Computed values

NaS (space group P-6m2) by RS-DDH -> calculated electronic band gap 2.7 eV
O1-NiO2 (space group #164) by DFT-r2SCAN -> calculated electronic band gap 1.2 eV
α-ZnP2, uniaxial [001] strain of -2.25% by DFT-HSE06 -> calculated electronic band gap 2.1 eV [observed: unstrained ZnP2 (P41212): band gap = 2.21 eV (optical spectra)]
Nb6InSn intermetallic (space group #200), uniaxial [001] strain of +2% by DFT-HSE06 -> calculated electronic band gap 0.0 eV
Ti4GaSn intermetallic (space group #187) by HSE12s -> calculated electronic band gap 0.0 eV
Ti3Cu intermetallic (space group #123) by DFT-HSE06 -> calculated electronic band gap 0.0 eV
Ti4AuIn3 intermetallic (space group #123) by DFT-HSE06 -> calculated electronic band gap 0.0 eV
AlIn2PAs2 (space group #8) by DFT-HSE06 -> calculated electronic band gap 1.4 eV
ordered Cd0.8Hg0.2Te (space group #119) by DFT-PBEsol -> calculated electronic band gap 0.3 eV [observed: Cd0.8Hg0.2Te (alloy, F-43m): band gap = 1.05 eV (300 K, optical transmission)]
HgMgSeTe (space group #160) by DD-r2SCANH -> calculated electronic band gap 1.3 eV
yttrium zinc arsenide YZn3As3 (space group #194), same cell size and shape as YZn3P3 by DFT-HSE06 -> calculated electronic band gap 0.5 eV
NS2O (space group #2), under 8 GPa pressure by DD-r2SCANH -> calculated electronic band gap 2.7 eV